{"formula": "orthorhombic Ga₄AlAsP₄", "sg": "#44", "case": "applied [100]–[010] shear of +6.75%", "xc": "GFN1-xTB (tight binding)", "strain energy [meV/atom]": 8.318, "τ_shear [GPa]": 1.765}
{"formula": "tetragonal Ba₂InBi₅", "sg": "#107", "case": "uniaxial ε_[110] = -3.6%, ε⊥ = 0", "xc": "rev-vdW-DF2", "calculated energy band gap [eV]": 0.00}
{"formula": "trigonal GaIn₃N₃As", "sg": "#156", "xc": "PET-MAD-S 1.6 (machine-learned potential)", "volume [Å3/atom]": 17.0}
{"formula": "rhombohedral NaIn₄I₅", "sg": "#166", "xc": "GGA-PBEsol", "Debye temperature derived from elastic moduli [K]": 119.2}
{"formula": "monoclinic Sr₂HfZrSb₄", "sg": "#10", "xc": "LDA", "density of states within about 0.2 eV of the Fermi energy [states/eV per atom]": 0.218}
{"formula": "Pb3CdSSe3", "sg": "P4mm", "case": "+1% biaxial strain in the (001) plane", "xc": "r²SCAN", "a-axis lattice constant [Å]": 4.311, "lattice parameter c [Å]": 11.98, "volumetric mass density [g/cm³]": 7.479, "mean nearest-neighbour (NN) spacing [Å]": 2.882, "shortest Cd nearest-neighbour distance [Å]": 2.712, "largest Cd–ligand distance in the first coordination shell [Å]": 3.049}
{"formula": "orthorhombic Nb₂WReS₈", "sg": "#25", "case": "Pmm2 ordering, 0% unlike pairs", "xc": "rVV10", "density of states within about 0.4 eV of the Fermi energy [states/eV per atom]": 0.503}
{"formula": "trigonal NaLi₂AcP₂", "sg": "#164", "xc": "GGA-PBEsol", "E_form [eV atom⁻¹]": -0.91}
{"formula": "tetragonal Ta₁₂FeOs₃", "sg": "#139", "xc": "GGA-PBEsol", "net spin moment [μB/atom]": 0.04}
{"formula": "tetragonal CoCuIn", "sg": "#107", "case": "P = 8 GPa", "xc": "GGA-PBEsol", "volume [Å3/atom]": 13.0}
{"formula": "orthorhombic Ag₂HgGeSe₄", "sg": "#31", "xc": "PET-OMat-S (machine-learned potential)", "volume [Å3/atom]": 27.5}
{"formula": "CoNi2Cu2Al5", "sg": "P4mm", "xc": "r²SCAN", "E_form [eV atom⁻¹]": -0.48}
{"formula": "B4 MgSe", "case": "uniaxial strain ε = -0.75% along [112̄0]", "measured": "unstrained MgSe (cubic): density = 4.2 g/cm³; unstrained MgSe (hexagonal, P63mc): a = 4.145, c = 6.723 Å", "xc": "HSE06", "a-axis lattice constant [Å]": 4.225, "lattice parameter c [Å]": 6.819, "volumetric mass density [g/cm³]": 3.271, "mean nearest-neighbour (NN) spacing [Å]": 2.570, "shortest Se nearest-neighbour distance [Å]": 2.570, "largest Se–ligand distance in the first coordination shell [Å]": 2.579}
{"formula": "Rb2CuAgHfTe4", "sg": "C222", "case": "at 2 GPa", "xc": "SCAN0", "calculated minimum direct band gap [eV]": 3.144}
{"formula": "CrB-type NbB", "sg": "#63", "case": "(001) in-plane biaxial strain of +2.25%", "xc": "LDA", "optical reflectivity at a wavelength of 589 nm [%]": 51.12, "index of refraction at 589 nm": 3.236, "extinction coefficient at 589 nm": 2.922, "index of refraction at 193 nm": 1.867, "extinction coefficient at 193 nm": 2.370}
{"formula": "rock-salt GaTe", "case": "uniaxial strain ε = +1.5% along [001]", "xc": "rSCAN", "density of states within about 0.2 eV of the Fermi energy [states/eV per atom]": 0.400, "Fermi-surface average of vF [10⁵ m/s]": 11.15, "strain energy [meV/atom]": 0.850, "σ_uniaxial (tensile > 0) [GPa]": 0.974}
{"formula": "rhombohedral FeCo₄Ga₃", "sg": "#166", "case": "(0001) in-plane biaxial strain of -3%", "xc": "MS-B86bl", "net spin moment [μB/atom]": 0.71}
{"formula": "rhombohedral CuO", "sg": "#160", "case": "(0001) in-plane biaxial strain of +1.6%", "measured": "unstrained CuO (C2/c): volume = 10.13 Å³/atom (diffraction)", "xc": "SevenNet-0 (machine-learned potential)", "volume [Å3/atom]": 11.7}
{"formula": "HgSe", "sg": "P63/mmc", "measured": "HgSe (sphalerite, F-43m): formation enthalpy = -58.6 kJ/mol", "xc": "PET-MAD-S 1.6 (machine-learned potential)", "E_form [eV atom⁻¹]": -0.17}
{"formula": "Ca2Au2AsSb", "sg": "P3m1", "xc": "MACE-MPA-0 (machine-learned potential)", "elastic modulus C44 [GPa]": 25.58, "VRH Poisson's ratio": 0.288, "polycrystalline longitudinal elastic wave velocity vl [km/s]": 3.286, "polycrystalline transverse sound velocity [km/s]": 1.792, "Debye temperature derived from elastic moduli [K]": 205.8}
{"formula": "MnPdNiGa", "sg": "I-4m2", "xc": "TASK", "net spin moment [μB/atom]": 1.11}
{"formula": "BaSeCl", "sg": "C2/m", "xc": "GGA-PBEsol", "remark": "doubtful", "hole effective mass (harmonic mean over directions) [m_0]": 1.339}
{"formula": "1T-NbS₂", "case": "P = 2 GPa", "xc": "HSE06+D3(BJ)", "density of states within about 0.2 eV of the Fermi energy [states/eV per atom]": 0.405, "Fermi-surface average of vF [10⁵ m/s]": 6.267}
{"formula": "TaPd7", "sg": "C2/m", "xc": "r²SCAN", "Pd-site bond length averaged over the 12 nearest neighbours [Å]": 2.780}
{"formula": "Hf3Nb2O10", "sg": "R-3m", "xc": "PET-OMat-S (machine-learned potential)", "elastic modulus C44 [GPa]": 171.9, "VRH Poisson's ratio": 0.281, "polycrystalline longitudinal elastic wave velocity vl [km/s]": 6.764, "polycrystalline transverse sound velocity [km/s]": 3.734, "Debye temperature derived from elastic moduli [K]": 560.4}
{"formula": "Ni3In", "sg": "Pm-3m", "xc": "HSE06", "volume [Å3/atom]": 12.9}
{"formula": "orthorhombic Lu₃Si₇", "sg": "#65", "xc": "GGA-PBEsol", "Debye temperature derived from elastic moduli [K]": 391.9}
{"formula": "orthorhombic K₄AuI₂Cl", "sg": "#74", "xc": "r²SCAN", "calculated energy band gap [eV]": 3.54}
{"formula": "LuGaB2O6", "sg": "R-3", "case": "+3% biaxial strain in the (0001) plane, other dimensions held", "xc": "GGA-PBEsol", "average electron effective mass [m_0]": 0.55}
{"formula": "rhombohedral TaNb₅C₆", "sg": "#155", "xc": "LDA", "density of states within about 0.4 eV of the Fermi energy [states/eV per atom]": 0.432}
{"formula": "orthorhombic Ag₂O₃", "sg": "#43", "case": "(100) in-plane biaxial strain of +2%", "xc": "evGW@r2SCAN", "calculated energy band gap [eV]": 1.50}
{"formula": "Cd6OTe5", "sg": "P3m1", "xc": "r²SCAN", "hole effective mass (harmonic mean over directions) [m_0]": 0.206}